1T-TiSe2
functional: rVV10
volume: 22 Å³ per atom
measured: volume 21.60 Å³/atom (diffraction)

trigonal strontium lead tungsten oxide SrPbWO6 in P312, no. 149
functional: optB86b-vdW
volume: 15 Å³ per atom